HSE run on RbAlBr6 in P1 finished: formation energy = -1.23 eV/atom
DD-RSH-CAM run on aluminium nitride in #216, +3% uniaxial deformation along [001] finished: calculated smallest direct gap = 6.110 eV; vs expt.: AlN (F-43m): smallest direct gap 5.93 eV (film, spectroscopic ellipsometry)
GGA-PBEsol run on Ba-Mg-Pd-Cd compound BaMgPdCd in #160 finished: volume = 27.3 Å³/atom
vdW-DF3-opt2 run on Ni3Cu2Ge in Cmmm finished: calculated band gap = 0.00 eV
DFT-LDA run on copper tin bismuth telluride CuSnBiTe in #160 (remark: without LO-TO splitting) finished: highest zone-center phonon frequency = 196 cm-1
r²SCAN run on LuRu in Pm-3m finished: density = 12.61 g/cm³, mean distance to the nearest neighbour = 2.869 Å, lattice constant a = 3.312 Å, mean distance from the Lu site to its 8 nearest neighbours = 2.869 Å; vs expt.: a = 3.329 Å (diffraction)
rev-vdW-DF2 run on AgCu2AsTe4 in #121 finished: lowest optical phonon at the zone centre (negative if imaginary) = 19.87 cm⁻¹
vdW-DF2 run on tetragonal lanthanum orthovanadate in #141 finished: volume = 16.3 Å³/atom; vs expt.: LaVO4 (P21/c): volume 13.90 Å³/atom (293 K, diffraction)
r²SCAN run on magnesium selenide in #136, under +3.38% shear between [001] and [110] finished: lowest optical phonon at the zone centre (negative if imaginary) = 16.08 cm⁻¹, mean lattice thermal conductivity at 300 K = 9.959 W/(m K), lattice thermal conductivity across the c axis at 300 K = 8.853 W/(m K), lattice thermal conductivity along the c axis at 300 K = 12.17 W/(m K), mean lattice thermal conductivity at 300 K with a single isotope of each element = 10.44 W/(m K)
DFT-LDA run on cuprite (red copper oxide) finished: calculated smallest direct gap = 0.568 eV; vs expt.: band gap 2.1 eV (298 K)
AM05 run on MgCr2SnO6 in R3 finished: calculated band gap = 1.15 eV
HSE run on ordered Mg0.5Hg1.5La in #123 (remark: doubtful: it relaxed to a cell whose proportions differ from the given one's by over 8%) finished: calculated band gap = 0.00 eV